Compound	Space group	System	lab value	Functional	Result
Fe2PdPtTe8	C2/m, No. 12	-	-	GGA-PBEsol	unit-cell edge length a 10.60 Å; length of lattice vector b 7.730 Å; lattice parameter c 8.559 Å; mass per unit volume 8.549 g cm⁻³; mean nearest-neighbour distance 2.575 Å; β (conventional cell) 127.4 degrees
CdSnZnSe3	P3m1	-	-	GGA-PBEsol	unit-cell edge length a 3.969 Å; lattice parameter c 9.747 Å; mass per unit volume 6.661 g cm⁻³; mean nearest-neighbour distance 2.770 Å
Hg3WN4	I-42m, No. 121	uniaxially strained by +2% along [001]	-	r²SCAN	unit-cell edge length a 5.052 Å; lattice parameter c 10.18 Å; mass per unit volume 10.76 g cm⁻³; mean nearest-neighbour distance 2.045 Å; shortest N–neighbor distance in the first coordination shell 1.882 Å; mean transverse normal strain -0.816 %
ScAg5	C2/m, No. 12	ε_biax = +2% in the (010) plane	-	r²SCAN	unit-cell edge length a 9.527 Å; length of lattice vector b 3.906 Å; lattice parameter c 6.110 Å; mass per unit volume 8.967 g cm⁻³; mean nearest-neighbour distance 2.886 Å; shortest Ag–neighbor distance in the first coordination shell 2.872 Å
Y3AgPd2Si2Ge	Amm2	+3% uniaxial strain along [100]	-	r²SCAN	unit-cell edge length a 4.273 Å; length of lattice vector b 11.80 Å; lattice parameter c 6.951 Å; mass per unit volume 6.788 g cm⁻³; mean nearest-neighbour distance 2.708 Å; shortest Ag–neighbor distance in the first coordination shell 2.718 Å
WFe3Ni4	I4/mmm	at 4 GPa	-	GGA-PBEsol	unit-cell edge length a 3.474 Å; lattice parameter c 14.50 Å; mass per unit volume 11.12 g cm⁻³; mean nearest-neighbour distance 2.457 Å; shortest W–neighbor distance in the first coordination shell 2.456 Å; first-shell W bond distance (max.) 2.539 Å
karrooite (MgTi2O5)	-	-	a = 3.745, b = 9.749, c = 9.991 Å (powder XRD, on the paper's own axes), density = 3.58 g/cm³	HSE	unit-cell edge length a 3.719 Å; length of lattice vector b 9.706 Å; lattice parameter c 10.00 Å; mass per unit volume 3.679 g cm⁻³; mean nearest-neighbour distance 1.881 Å
C4H5NO4S	P-1, No. 2	ε_biax = -1% in the (100) plane	C4H5NO4S (P-1): a = 6.331, b = 7.472, c = 7.715 Å (150 K, X-ray diffraction, on the paper's own axes)	r2SCAN+D3(BJ)	unit-cell edge length a 6.266 Å; length of lattice vector b 7.314 Å; lattice parameter c 7.544 Å; mass per unit volume 1.851 g cm⁻³; mean nearest-neighbour distance 1.205 Å; shortest H–neighbor distance in the first coordination shell 1.050 Å